Simulation summary

| compound | symmetry | experimental value | method | remark | heat of formation [eV per atom] |
|---|---|---|---|---|---|
| CsK2AgO2 | I4/mmm | - | r²SCAN+D3(BJ) | - | -1.1 |
| Sc<sub>2</sub>InYN<sub>4</sub> | Cmmm, No. 65 | - | TM | - | -1.4 |
| B11 AgTi | P4/nmm, No. 129 | formation enthalpy -3.199 kJ/mol (powder, direct synthesis calorimetry) | mBEEF | doubtful: it includes the strain energy of another functional's geometry | -0.1 |
| Pb<sub>4</sub>Zr<sub>3</sub>O<sub>10</sub> | I4/mmm, No. 139 | - | r2SCAN | - | -2.5 |